Crystal, Symmetry, Case, Method, Remark, Total magnetic moment per atom [Bohr magnetons per atom], measured
FeAu4, "I4/mmm, No. 139", -, HISS, -, 0.69, "FeAu4 (alloy, Fm-3m): saturation moment per atom = 0.52 μB (saturation magnetisation at 5 K)"
Mn3Fe3Ni4(1 1 0) surface, "P4/mmm, No. 123", 6.9 Å slab, PBEsol, -, 1.51, -
Co4Ga, "I4/m, No. 87", -, LDA, -, 0.94, -
CrPt, "P4/mmm, No. 123", -, PBEsol, not the ground state, 0.37, -
WCoPt2(1 0 0) surface, "I4/mmm, No. 139", 3.8 Å slab, HSE06, -, 0.48, -
CsVS3, -, "(100) film, about 10 Å thick (on the ordered crystal's own axes), with O for the outermost S", MS1, -, 0.10, -
PtNiO2(11-20) surface, "R-3m, No. 166", 5.7 Å slab, HSE06, not the ground state, 0.25, -
CrNiP(0 0 1) surface, "Pnma, No. 62", 10.0 Å slab, PBEsol, not the ground state; doubtful, 0.40, -
Hf3Zr2MnGaSb2, "Amm2, No. 38", -, LDA (VWN), -, 0.36, -
Nb4VSn2, R-3m, -, r2SCAN, -, 0.18, -
Fe3Co2Pt4Ni, "Pmm2, No. 25", -, HSE12s, -, 1.69, -
MnFe2Co(1 1 0) surface, "Pmm2, No. 25", 5.7 Å slab, HSE06, -, 2.98, -
SrRuTeO6, P312, -, r²SCAN+rVV10, -, 0.22, -
Fe2Al(0 0 1) surface, "I4_1/amd, No. 141", 22.3 Å slab, r2SCAN, -, 1.66, -
Fe2Pd8Al, "C2/m, No. 12", -, PBEsol, -, 0.71, -
FeCo3Ni3, "R3m, No. 160", -, PBEsol, -, 1.30, -
Fe2Co2Al, R-3m, -, PBEsol+SOC, -, 1.48, -
Fe4CoSi, "P4/mmm, No. 123", -, HISS, -, 2.13, -
Zr5RuFe4(1 0 1) surface, "P4/mmm, No. 123", 9.3 Å slab, HSE06, -, 0.51, -
RuCo2Al(1 1 0) surface, "Fm-3m, No. 225", 8.2 Å slab, r2SCAN, -, 1.19, -
CrFe2Al, "F-43m, No. 216", -, PBEsol, doubtful, 0.67, "CrFe2Al (L21, Fm-3m): saturation moment per atom = 0.417 μB (4.2 K)"
VSe5, "Cmcm, No. 63", "nanosheet, 2L", MS-B86bl, -, 0.17, -
CrMn2Ga(1 1 0) surface, "P4/mmm, No. 123", 4.0 Å slab, HSE06, -, 3.36, -
Rh3Co4, "R-3m, No. 166", -, GAM, -, 1.39, -